| crystal | space group | case | measured | method | remark | volume [Å³ per atom] |
|---|---|---|---|---|---|---|
| ferberite (FeWO4) | P2/c | (001)-plane biaxial strain: +1.5% | unstrained FeWO4 (P2/c): volume 11.25 Å³/atom (diffraction) | optB88-vdW | - | 11.3 |
| CSi5 | R32 | (0001)-plane biaxial strain: +1% | - | DFT-PBEsol | - | 16.3 |
| Na2Li2CaBi2 | R-3m | - | - | PET-MAD-S 1.6 (machine-learned potential) | - | 26.6 |
| Hf3Sn2 | P4/mbm | - | - | MS-B86bl | - | 21.7 |
| AgCuAu2Sn2 | Immm | +2% strain applied along the [100] axis | - | PET-OMat-S (machine-learned potential) | - | 19.9 |
| VWMoMn | P4_2/mmc | -0.5% strain applied along the [001] axis | - | DFT-r2SCAN | - | 13.8 |
| CuLaPd | P-62m | - | - | DFT-PBEsol | - | 20.1 |
| CIN | R3m | - | - | r²SCAN+D3(BJ)-ATM+SOC | - | 25.9 |
| Li2HgGeS2Se2 | Fmm2 | - | - | DFT-PBEsol | - | 22.4 |
| TiW2CrN4 | P3m1 | -2.4% biaxial strain in the (0001) plane | - | DFT-r2SCAN | - | 9.3 |
| Sb4Ta2O11 | P-1 | (001)-plane biaxial strain: +1.5% | - | DFT-PBEsol | - | 14.6 |
| Bi4Ta2O11 | P-1 | - | - | DFT-r2SCAN | - | 14.6 |
| InGa3BP5 | R3m | - | - | GFN1-xTB (tight binding) | - | 21.0 |
| Ag2ZnSiSe2Te2 | C2 | - | - | DFT-PBEsol | - | 26.1 |
| La3Rh4Sn4 | Immm | - | - | DFT-PBEsol | - | 23.1 |
| MnFe8Pt2Pd | Amm2 | - | - | MACE-MPA-0 (machine-learned potential) | not the ground state | 13.1 |
| BaTiS3 | P4mm | - | BaTiS3 (P63/mmc): volume 22.92 Å³/atom (diffraction) | SOGGA | doubtful | 21.3 |
| C5H10N2O6 | P21 | at 2 GPa | C5H10N2O6 (P21) at ambient pressure: volume 9.01 Å³/atom (80 K, diffraction) | r²SCAN+D3(BJ) | - | 7.9 |
| Hf7Ru | I4/mmm | - | - | MACE-MPA-0 (machine-learned potential) | doubtful: it relaxed to a cell whose proportions differ from the given one's by over 8% | 20.8 |
| MgCd3O4 | Pmmm | - | - | DFT-PBEsol | - | 12.3 |
| Sn2MnTe4 | C2/m | spins parallel | - | SOGGA | - | 28.1 |
| Fe3Ir | P4/mmm | (001)-plane biaxial strain: +3.6% | - | DFT-PBEsol | - | 12.6 |
| rock-salt CoO | Fm-3m | - | volume 9.68 Å³/atom (diffraction) | rigid-ion Morse (force field) | not the ground state | 9.5 |
| BaPb2Te3 | P-3m1 | - | - | DFT-PBEsol | - | 36.2 |